Computed values

We ran rev-vdW-DF2 on Al2 As3 Ga4 N3 (P3m1) (-3% (0001) biaxial strain) and found that its electronic density of states near the Fermi level (within about 0.4 eV) is 0.114 states/eV per atom.
When Mo3 Ru4 Ti1 (Cmmm) (in the TiNb3Ru4 lattice) is calculated with LDA, the electronic density of states near the Fermi level (within about 0.2 eV) is 0.699 states/eV per atom.
We ran r2SCAN on Ag (Fm-3m) and found that its electronic density of states near the Fermi level (within about 0.2 eV) is 0.257 states/eV per atom and its mean Fermi speed is 14.71 10⁵ m/s.
When ordered MoSe0.25Te1.75 (Pm) (+0.5% [100] uniaxial strain) is calculated with optB88-vdW, the electronic density of states near the Fermi level (within about 0.4 eV) is 0.376 states/eV per atom.
When Br6 Ge1 K2 (P4/mnc) is calculated with PBE+D3(BJ), the CBM effective mass is 0.46 mₑ.
In the lab, MoSe1.5Te0.5 (alloy, P63/mmc) shows an optical gap of 1.42 eV (1 layer, photoluminescence peak). When ordered MoSe1.5Te0.5 (P-3m1) is calculated with HSE06@PBE, the calculated bandgap is 0.86 eV.
We ran PBEsol on Hf1 O8 Sn3 (R-3m) and found that its CBM effective mass is 0.22 mₑ.
When La1 O6 Pb2 Ta1 (C2/m) (+1.2% (001) biaxial strain) is calculated with PBE, the harmonic average of the effective mass of holes over crystal directions is 0.881 mₑ.
We ran MACE-MPA-0 (machine-learned potential) on Ge1 Mn5 Ni1 Sn1 (Amm2) (ε = -1.5% along [001], all other strain components zero) and found that its strain energy per atom is 1.608 meV/atom and its uniaxial stress (+ tensile, − compressive) is -2.592 GPa.
When Ag1 W3 (Cmmm) is calculated with PBEsol, the electronic density of states near the Fermi level (within about 0.2 eV) is 0.608 states/eV per atom, the mean Fermi speed is 5.416 10⁵ m/s, the orientationally averaged unscreened plasma frequency is 6.112 eV and the ⟨ρλ⟩ (orientational average) is 8.744 10⁻¹⁶ Ω m².
When B3 Ga1 N3 P1 (Pmm2) is calculated with PBE0@PBE, the calculated bandgap is 3.29 eV.
When C2 Pb1 Si2 Sn1 (P3m1) is calculated with PET-MAD-S 1.6 (machine-learned potential), the volume per atom is 16.8 Å³ per atom.
We ran PBE on Ni2 Si2 Y1 (I4/mmm) and found that its bulk modulus K is 136 GPa.
We ran LDA on ReRu9 (P-6m2) (+1% biaxial strain in the (0001) plane) and found that its volume per atom is 13.3 Å³ per atom.
We ran PBEsol on ordered W0.5Mo0.5N (Pmm2) (-3.6% [001] uniaxial strain) and found that its lattice parameter a is 2.867 Å, its b lattice parameter is 2.882 Å, its lattice parameter c is 4.761 Å, its D_calc is 12.99 g cm⁻³, its average nearest-neighbor distance ⟨dNN⟩ is 2.153 Å and its shortest W–neighbor distance in the first coordination shell is 2.130 Å.
When Hf1 N2 O1 Ti2 (I4mm) (-3% (001) biaxial strain) is calculated with PET-OMat-S (machine-learned potential), the volume per atom is 10.1 Å³ per atom.